| compound | symmetry | case | functional | volume [Å³ per atom] | experiment |
|---|---|---|---|---|---|
| Cu3BeTe4 | No. 215 | - | GGA-PBEsol | 24 | - |
| Ir3PdGe2 | No. 187 | - | GGA-PBEsol | 14 | - |
| InPb2 | I4/mmm | - | vdW-DF3-opt1 | 29 | - |
| 2H-SiC | P63mc | started as wurtzite | MEAM (force field) | 10 | volume = 10.34 Å³/atom (diffraction) |